First-principles data

Formula & Space group & System & expt. & Functional & Result \\
\hline
monoclinic ordered Ge0.25Si0.75O2 & C2 & -1% equibiaxial strain in (001) & - & PBEsol & lattice constant a 7.010 Å; b lattice parameter 7.002 Å; cell length c 6.970 Å; density ρ 2.766 g/cm3; ⟨dNN⟩ 1.645 Å; shortest O nearest-neighbour distance 1.630 Å \\
monoclinic Sn3Si2GeO12 & P2 & - & - & PBE & lattice constant a 5.889 Å; b lattice parameter 5.371 Å; cell length c 8.572 Å; density ρ 4.181 g/cm3; ⟨dNN⟩ 1.752 Å; angle β between the conventional lattice vectors a and c 97.44 ° \\
cubic Eu2NiMoO6 & Fm-3m & - & - & PBE+U & lattice constant a 7.950 Å \\
orthorhombic Pt3Cu & Pmmm & - & - & PBE & lattice constant a 2.764 Å; b lattice parameter 3.907 Å; cell length c 5.483 Å; density ρ 18.19 g/cm3; ⟨dNN⟩ 2.709 Å \\
orthorhombic Fe2VSi2 & Pbcm & - & - & PBE & lattice constant a 7.095 Å; b lattice parameter 7.011 Å; cell length c 4.793 Å \\
TaMo3CN & Cm & +0.75% biaxial strain in the (001) plane & - & r2SCAN & lattice constant a 10.13 Å; b lattice parameter 2.967 Å; cell length c 5.138 Å; density ρ 10.80 g/cm3; ⟨dNN⟩ 2.116 Å; shortest C nearest-neighbour distance 2.114 Å \\
tetragonal SmLa3Ni4Si4 & P4mm & - & - & PBE & lattice constant a 4.143 Å; cell length c 13.77 Å \\
tetragonal MnHg2S3 & I-4m2 & - & - & PBEsol & lattice constant a 4.030 Å; cell length c 17.19 Å; density ρ 6.569 g/cm3; ⟨dNN⟩ 2.442 Å; shortest Mn nearest-neighbour distance 2.351 Å; longest Mn bond length in the first coordination shell 2.351 Å \\
orthorhombic Re3B & Cmcm & -0.5% equibiaxial strain in (001) & Re3B (Cmcm): a = 2.89, b = 9.313, c = 7.258 Å (diffraction, on the paper's own axes); unstrained Re3B (Cmcm): density = 19.4 g/cm³ & r2SCAN & lattice constant a 2.886 Å; b lattice parameter 9.305 Å; cell length c 7.321 Å; density ρ 19.24 g/cm3; ⟨dNN⟩ 2.222 Å; shortest B nearest-neighbour distance 2.208 Å \\
trigonal Ga2NAs & P3m1 & - & - & PBEsol & lattice constant a 3.571 Å; cell length c 6.024 Å; density ρ 5.700 g/cm3; ⟨dNN⟩ 2.090 Å; shortest N nearest-neighbour distance 1.948 Å; longest N bond length in the first coordination shell 2.123 Å \\
Ag5AsBr2 & R-3m & at 1.5 GPa & - & PBEsol & lattice constant a 4.290 Å; cell length c 32.48 Å; density ρ 7.450 g/cm3; ⟨dNN⟩ 2.680 Å; shortest Br nearest-neighbour distance 2.862 Å; longest Br bond length in the first coordination shell 3.154 Å \\
trigonal GST-147 & - & -0.8% equibiaxial strain in (0001) & unstrained GeSb4Te7 (hexagonal, P-3m1): a = 4.21, c = 23.65 Å; unstrained GeSb4Te7 (trigonal, P-3m1): density = 6.503 g/cm³ (calculated from lattice parameters) & rVV10 & lattice constant a 4.343 Å; cell length c 24.15 Å; density ρ 6.116 g/cm3; ⟨dNN⟩ 3.064 Å; shortest Sb nearest-neighbour distance 3.048 Å; longest Sb bond length in the first coordination shell 3.241 Å \\
monoclinic AlP2N3 & C2/m & -1% equibiaxial strain in (001) & - & rev-vdW-DF2 & lattice constant a 13.52 Å; b lattice parameter 3.125 Å; cell length c 8.096 Å; density ρ 3.001 g/cm3; ⟨dNN⟩ 1.716 Å; shortest N nearest-neighbour distance 1.657 Å \\
cuprite (cuprous oxide) & - & - & a = 4.27 Å (cubic, 300 K), density = 6.1 g/cm³ (cuprite, specific gravity) & PBE & lattice constant a 4.294 Å; density ρ 6.004 g/cm3; ⟨dNN⟩ 1.859 Å \\
orthorhombic HfNbTi2Si4 & Pmmm & +0.8% equibiaxial strain in (100) & - & PBEsol & lattice constant a 3.598 Å; b lattice parameter 4.455 Å; cell length c 7.649 Å; density ρ 6.495 g/cm3; ⟨dNN⟩ 2.612 Å; shortest Hf nearest-neighbour distance 2.679 Å \\
orthorhombic ordered SnS0.5Se0.5 & Pmn21 & P = 6 GPa & - & rVV10 & lattice constant a 4.076 Å; b lattice parameter 11.18 Å; cell length c 4.212 Å; density ρ 6.032 g/cm3; ⟨dNN⟩ 2.698 Å; shortest Se nearest-neighbour distance 2.778 Å \\
KNaNiF4 & Fmm2 & -0.5% biaxial strain in the (001) plane & - & r2SCAN & lattice constant a 5.545 Å; b lattice parameter 5.549 Å; cell length c 12.44 Å; density ρ 3.414 g/cm3; ⟨dNN⟩ 2.107 Å; shortest K nearest-neighbour distance 2.446 Å \\
In6PNAs4 & Pmm2 & -1.2% biaxial strain in the (001) plane & - & PBEsol & lattice constant a 4.092 Å; b lattice parameter 12.41 Å; cell length c 5.896 Å; density ρ 5.734 g/cm3; ⟨dNN⟩ 2.442 Å; shortest As nearest-neighbour distance 2.596 Å \\
monoclinic Mg5ZnO6 & P2/m & ε_[001] = -2.4%, uniaxial & - & PBE & lattice constant a 5.243 Å; b lattice parameter 3.029 Å; cell length c 7.204 Å; density ρ 4.106 g/cm3; ⟨dNN⟩ 2.111 Å; shortest Mg nearest-neighbour distance 2.101 Å \\
rhombohedral GaAlAsSb & R3m & ε_[0001] = -2%, uniaxial & - & PBEsol & lattice constant a 4.189 Å; cell length c 20.07 Å; density ρ 4.791 g/cm3; ⟨dNN⟩ 2.495 Å; shortest Sb nearest-neighbour distance 2.588 Å; longest Sb bond length in the first coordination shell 2.639 Å \\
tetragonal TaNbN & P4/nmm & ε_[110] = -0.8%, uniaxial & - & PBEsol & lattice constant a 3.113 Å; cell length c 7.933 Å; density ρ 12.44 g/cm3; ⟨dNN⟩ 2.207 Å; shortest N nearest-neighbour distance 2.205 Å; longest N bond length in the first coordination shell 2.232 Å \\
cubic W2Ni & Fm-3m & - & - & PBEsol & lattice constant a 5.713 Å; density ρ 15.19 g/cm3; ⟨dNN⟩ 2.474 Å \\
SnPt2S2Te3Se & - & sheet, +1.2% uniaxial strain along a shortest lattice vector & - & r2SCAN & lattice constant a 6.676 Å; b lattice parameter 6.611 Å; ⟨dNN⟩ 2.533 Å; distance between the outermost atomic planes 3.202 Å; shortest S nearest-neighbour distance 2.406 Å; longest S bond length in the first coordination shell 2.588 Å \\
cubic Laves phase EuAl2 & - & - & a = 8.125 Å (powder), density = 5.098 g/cm³ (X-ray density) & PBEsol & lattice constant a 7.948 Å; density ρ 5.448 g/cm3; ⟨dNN⟩ 2.972 Å \\